Simulation summary

LDA gives rocksalt potassium chloride in Fm-3m a Voigt–Reuss–Hill shear modulus of 11.75 GPa, a Hill Young's modulus EH of 30.36 GPa, an elastic stiffness constant C11 of 59.44 GPa, an elastic stiffness constant C12 of 6.76 GPa and an elastic stiffness constant C44 of 6.37 GPa. In experiments on it, the shear modulus is 10 GPa (cubic, 293 K, polycrystal average from single-crystal data), the Young's modulus is 24.25 GPa (NaCl structure, polycrystal, 298 K, Voigt-Reuss-Hill average of single-crystal constants, from single-crystal elastic constants), the C11 is 40 GPa (NaCl type, single crystal), the C12 is 6.9 GPa (295 K) and the C44 is 6.3 GPa (300 K).

PBEsol predicts that CuMo in P4/mmm has an electronic DOS in a window of about ±0.2 eV centered on the Fermi energy of 0.686 states/eV per atom, a ⟨vF⟩ of 5.766 10⁵ m/s, a ħω_p (directional average) of 7.623 eV, an unscreened plasma energy in the basal plane of 8.735 eV, a Drude plasma energy ħω_p along the c axis of 4.660 eV and a ρ × λ (directional average) of 5.954 10⁻¹⁶ Ω m².

vdW-DF-C09 gives GaSrGeH in P3m1 (+2% (0001) biaxial strain) a volume of 19 A^3/atom.

PBEsol predicts that CuPt3 in P-6m2 has a basal-plane ρλ of 4.794 10⁻¹⁶ Ω m² and a ρλ figure of merit for c-axis transport of 7.836 10⁻¹⁶ Ω m².

r2SCAN gives NaCl-type sodium hydride (12 GPa) a volume of 10 A^3/atom. As measured, NaH (Fm-3m) at ambient pressure has a volume of 14.53 Å³/atom (diffraction).

r2SCAN predicts that ZrAg2Cd in Fm-3m has an electronic DOS in a window of about ±0.2 eV centered on the Fermi energy of 0.355 states/eV per atom and a ⟨vF⟩ of 5.869 10⁵ m/s.

r2SCAN predicts that CuNi in P4/mmm (in the IrCu lattice) has an electronic DOS in a window of about ±0.2 eV centered on the Fermi energy of 1.200 states/eV per atom, a ⟨vF⟩ of 2.894 10⁵ m/s, a DOS spin polarization near EF of -69.32 % and a maximum local spin moment of 0.524 μ_B.

PET-OMAD-S (machine-learned potential) gives α-beryllium oxide (6 GPa) a bulk elastic modulus of 236 GPa. Measurements on BeO (P63mc) at ambient pressure find a bulk modulus of 220.1 GPa (298 K, isothermal).

LDA predicts that vacancy-ordered double perovskite cesium hexachlorostannate (4.5 GPa) (remark: doubtful) has a mh* (harmonic average over directions) of 1.068 m₀.

PBEsol gives NbHfC2 in P-3m1 (in the TaNbC2 lattice) an avg. NN distance rNN of 2.253 Å and an average Hf-site bond length (6 nearest neighbors) of 2.291 Å.

PBEsol gives SnSb in I4mm a basal-plane ρλ of 9.557 10⁻¹⁶ Ω m² and a ρλ figure of merit for c-axis transport of 57.44 10⁻¹⁶ Ω m².

PBEsol gives hexagonal close-packed magnesium an electronic DOS in a window of about ±0.2 eV centered on the Fermi energy of 0.428 states/eV per atom, a Voigt–Reuss–Hill shear modulus of 20.06 GPa, a Hill Young's modulus EH of 51.05 GPa, an elastic stiffness constant C11 of 64.60 GPa, an elastic stiffness constant C12 of 26.07 GPa and an elastic stiffness constant C13 of 21.42 GPa. As measured, it has a shear modulus of 17.3 GPa (single crystal, Hill average of measured single-crystal constants), a Young's modulus of 44.7 GPa (hexagonal, 298 K), a C11 of 59.7 GPa (experimental value quoted from the AIP Handbook), a C12 of 26.24 GPa (single crystal, 298 K, adiabatic, ultrasonic pulse) and a C13 of 21.8 GPa (hexagonal, single crystal, 298 K).

WC gives L12 Ag3Mg (-0.8% (001) biaxial strain) (remark: doubtful) a strain-induced change in total energy of 0.206 meV/atom.

PBEsol predicts that CrB-type NbB in Cmcm (-0.5% uniaxial strain along [010]) has a volume of 11 A^3/atom. Experimentally, unstrained NbB (Cmcm) has a volume of 11.39 Å³/atom (diffraction).

PBE gives ordered Mo0.5W0.5Si2 in Cmmm (remark: doubtful: it includes the strain energy of another functional's geometry) an E_form of -0.4 eV atom⁻¹.

r2SCAN gives Al6TiTa in Cmmm (remark: doubtful: it includes the strain energy of another functional's geometry) an E_form of -0.4 eV atom⁻¹.

PBE gives chalcopyrite-type zinc tin phosphide a Voigt–Reuss–Hill shear modulus of 39.11 GPa, a Hill Young's modulus EH of 97.87 GPa, an elastic stiffness constant C11 of 99.89 GPa, an elastic stiffness constant C12 of 48.02 GPa and an elastic stiffness constant C13 of 48.02 GPa.

PET-OMAD-S (machine-learned potential) gives half-Heusler PtLuSb a polycrystalline longitudinal sound velocity of 3.706 km s⁻¹, a transverse wave speed cT in a polycrystalline solid of 2.003 km s⁻¹ and a θD^el of 235.9 K.

PBEsol predicts that AlB2-type yttrium diboride has a volume of 12 A^3/atom. When it is measured, the volume is 11.98 Å³/atom (diffraction).

Stillinger-Weber (force field) predicts that zinc-blende CdTe in F-43m (+0.5% biaxial strain in the (001) plane) has a strain-induced change in total energy of 0.248 meV/atom and an average in-plane stress (σxx + σyy)/2 (tensile > 0) of 0.230 GPa.

rSCAN gives rocksalt cadmium selenide a calculated electronic band gap of 0.0 eV. When CdSe (hexagonal (α)) is measured, the band gap is 1.7 eV (direct).

PBE predicts that cubic gallium arsenide (remark: doubtful: the gap is so narrow that the bands may be crossed or inverted) has a calculated electronic band gap of 0.1 eV. As measured, it has a band gap of 1.4 eV (300 K).

PET-OMAD-S (machine-learned potential) gives LaScO3 (lanthanum scandate) in P-6m2 (1.5 GPa) a volume of 18 A^3/atom. In the lab, LaScO3 (Pnma) at ambient pressure shows a volume of 13.31 Å³/atom (diffraction).

PBEsol predicts that rocksalt strontium selenide in Fm-3m has a volume of 30 A^3/atom. Measurements on SrSe (Fm-3m) find a volume of 30.23 Å³/atom (diffraction).